DFT results

Q: What does HSE give for BaTiOF4 (Pbcm)?
A: The calculated lowest direct bandgap is 5.19 eV and the calculated energy gap including spin-orbit interaction is 5.19 eV.

Task: estimate the HSE result for SmHO (F-43m) (remark: 4f levels left out).
Answer: calculated lowest direct bandgap 5.07 eV

Q: What does HSE give for Co2SiO4 (Fd-3m)?
A: The calculated lowest direct bandgap is 3.62 eV, the crystal density is 5.17 g/cm^3 and the formation energy with respect to competing phases is 38 meV/atom.
As measured, Co2SiO4 (Fd-3m) has a density of 5.173 g/cm³ (γ (spinel), 296 K, X-ray diffraction).

Q: What does r2SCAN+rVV10 give for ordered Sb2Te1.5Se1.5 (R3m)?
A: The calculated lowest direct bandgap is 0.26 eV.

Task: estimate the HSE result for TlDyS2 (R-3m) (remark: 4f levels left out).
Answer: calculated lowest direct bandgap 3.20 eV

Task: estimate the HSE result for BiSbTeSe2 (R3m).
Answer: calculated lowest direct bandgap 0.73 eV
Experimentally, BiSbTeSe2 (tetradymite solid solution, R-3m) has a band gap of 0.3 eV (77 K, scanning tunneling spectroscopy).

Task: estimate the HSE result for K2HfSi3O9 (P63/m).
Answer: calculated lowest direct bandgap 6.85 eV

Task: estimate the HSE result for Li2Mn3O7 (P-1).
Answer: calculated lowest direct bandgap 3.56 eV

Q: What does PBE0 give for ABW-type RbAlSiO4?
A: The calculated lowest direct bandgap is 6.92 eV, the calculated energy gap including spin-orbit interaction is 6.92 eV, the crystal density is 3.12 g/cm^3 and the formation energy with respect to competing phases is -48 meV/atom.
Experimentally, RbAlSiO4 (Pna21) has a density of 3.14 g/cm³.

Q: What does HSE give for Sc2TeSe2 (Immm)?
A: The calculated lowest direct bandgap is 2.06 eV.

Q: What does HSE give for Be3Al2Si6O18 beryl?
A: The calculated lowest direct bandgap is 7.32 eV.
In the lab, it shows a band gap of 8.9 eV (single crystal, 300 K, estimate from VUV reflection and luminescence excitation spectra).

Task: estimate the HSE result for AlP3O9 (Cc).
Answer: calculated lowest direct bandgap 8.08 eV

Q: What does HSE give for GdBiO3 (R-3)?
A: The calculated lowest direct bandgap is 3.89 eV.
In the lab, GdBiO3 (fluorite-type cubic, Fm-3m) shows a band gap of 2.25 eV (powder, UV-Vis diffuse reflectance).

Q: What does HSE give for ErAsTe (Pnma) (remark: 4f levels left out)?
A: The calculated lowest direct bandgap is 0.69 eV and the calculated energy gap including spin-orbit interaction is 0.57 eV.

Q: What does HSE give for BaBi2O6 (P-31m)?
A: The calculated lowest direct bandgap is 2.89 eV.
As measured, it has an optical gap of 2.6 eV (diffuse reflectance).

Q: What does HSE give for Bi2InSe4I (Cmcm)?
A: The calculated lowest direct bandgap is 1.82 eV.